Calculated properties

CdIn2 in #225 by r²SCAN → density of states within about 0.2 eV of the Fermi energy 0.370 states/eV per atom, modulus of rigidity (Hill average) 6.17 GPa, isotropic Young's modulus in the Voigt–Reuss–Hill (VRH) scheme 17.63 GPa, elastic stiffness constant C11 48.02 GPa, elastic stiffness constant C12 37.82 GPa, elastic stiffness constant C44 7.01 GPa
B2 CoGa by GGA-PBEsol → density of states within about 0.2 eV of the Fermi energy 0.593 states/eV per atom, average v_F 2.629 10⁵ m/s, modulus of rigidity (Hill average) 75.30 GPa, isotropic Young's modulus in the Voigt–Reuss–Hill (VRH) scheme 201.0 GPa, elastic stiffness constant C11 249.9 GPa, elastic stiffness constant C12 178.3 GPa
WC-type NbN in P-6m2 by GGA-PBEsol → density of states within about 0.2 eV of the Fermi energy 0.118 states/eV per atom, intraband plasma frequency ω_p (isotropic average) 1.685 eV, ab-plane unscreened plasma frequency 1.782 eV, direction-averaged ρλ 56.60 10⁻¹⁶ Ω m², product of resistivity and electron mean free path in the ab plane 50.82 10⁻¹⁶ Ω m², c-axis resistivity–mean free path product 73.25 10⁻¹⁶ Ω m² [experiment: NbN (Fm-3m): plasma energy 7.17 eV (film, 295 K, Drude-Lorentz fit to published optical spectra), plasma energy 10.6 eV (film, ellipsometry)]
AuCu3-type YIn3 in #221, P = 4 GPa by DFT-LDA → density of states within about 0.2 eV of the Fermi energy 0.430 states/eV per atom
D022 vanadium trialuminide, uniaxial strain ∥ [110]: +1.5% by r2SCAN+D3(BJ)-ATM (remark: doubtful) → density of states within about 0.2 eV of the Fermi energy 0.159 states/eV per atom
NiAs-type SnCu, P = 2 GPa by vdW-DF-cx → density of states within about 0.2 eV of the Fermi energy 0.313 states/eV per atom, average v_F 11.53 10⁵ m/s
A15 Ta3Sn by WC → density of states within about 0.2 eV of the Fermi energy 1.130 states/eV per atom
tungsten by GGA-PBEsol → density of states within about 0.2 eV of the Fermi energy 0.452 states/eV per atom, average v_F 8.252 10⁵ m/s, intraband plasma frequency ω_p (isotropic average) 7.728 eV, direction-averaged ρλ 8.107 10⁻¹⁶ Ω m² [experiment: plasma energy 7 eV (infrared surface-wave interferometry); W (Im-3m): product of resistivity and mean free path 10.1 10⁻¹⁶ Ω m² (film, by Fuchs' model, Fuchs-Sondheimer fit of resistivity against thickness)]
L12 Pt3In in Pm-3m by WC → density of states within about 0.2 eV of the Fermi energy 0.756 states/eV per atom, average v_F 3.917 10⁵ m/s, modulus of rigidity (Hill average) 70.80 GPa, isotropic Young's modulus in the Voigt–Reuss–Hill (VRH) scheme 191.7 GPa, elastic stiffness constant C11 283.5 GPa, elastic stiffness constant C12 185.3 GPa
RhCu in #156 by GGA-PBEsol → density of states within about 0.2 eV of the Fermi energy 1.044 states/eV per atom, average v_F 3.406 10⁵ m/s, intraband plasma frequency ω_p (isotropic average) 5.765 eV, ab-plane unscreened plasma frequency 6.082 eV, ħω_p,c 5.072 eV, direction-averaged ρλ 7.159 10⁻¹⁶ Ω m²
beryllium in #194 by r²SCAN → density of states within about 0.2 eV of the Fermi energy 0.056 states/eV per atom, modulus of rigidity (Hill average) 166.5 GPa, isotropic Young's modulus in the Voigt–Reuss–Hill (VRH) scheme 345.9 GPa, elastic stiffness constant C11 329.7 GPa, elastic stiffness constant C12 29.13 GPa, elastic stiffness constant C13 3.59 GPa [experiment: shear modulus 143 GPa (hcp), Young's modulus 303 GPa (298 K), C11 293.6 GPa (single crystal, 300 K), C12 26.7 GPa (single crystal, 298 K, adiabatic), C13 14 GPa (hcp, single crystal, 298 K)]
Ti4Al2CN in P-3m1 by rSCAN → density of states within about 0.2 eV of the Fermi energy 0.435 states/eV per atom